First-principles data

(105) LaBa2O3 surface (Immm); r²SCAN; workfunction: 2.43 eV
ScBC (P6_3/mmc); r²SCAN; mass per unit volume: 4.20 g/cm^3; formation energy ΔE_cp relative to the most competing phases: 45 meV/atom; cohesive energy of the solid: 6.60 eV/atom; total DOS at the Fermi energy: 0.12 per eV per atom
(041) La2SbS5 surface (Pbam); r²SCAN; surface formation energy: 0.53 J/m²
Mo3V3Si2 (R32); PBEsol with the coupling to phonons; Sommerfeld constant γ: 10.33 mJ/(mol K²)
ZnAs (Pbca); phonons at Γ and the response to a field (r²SCAN+rVV10); static permittivity entered in the AMSET transport calculation: 22.6; effective polar optical phonon energy ħω_po: 20 meV
V2In2O7 (C2/m); r²SCAN+U+rVV10; bulk modulus: 149 GPa
(10-10) Sc7BCl12 surface (R3); r²SCAN; surface formation energy: 0.24 J/m²
γ-copper molybdate; r²SCAN+U; atomic volume: 12.8 Å³/atom [measured: volume = 12.68 Å³/atom (diffraction)]
SrNiSn2 (Cmcm); r²SCAN+rVV10; bulk modulus: 67 GPa
Al4Ru2Th3 (P-6); r²SCAN; mass per unit volume: 8.80 g/cm^3; formation energy ΔE_cp relative to the most competing phases: 24 meV/atom; cohesive energy of the solid: 5.57 eV/atom; total DOS at the Fermi energy: 0.74 per eV per atom
CdBiO2Cl (P2_1/m); r²SCAN+D4; ε(0): 15.1
Mg3HgTe4 (I-42m), temperature: 900, bands: hse06, carriers: holes, doping: 19; perturbation theory (r²SCAN); high-frequency dielectric constant used as input to AMSET: 6.1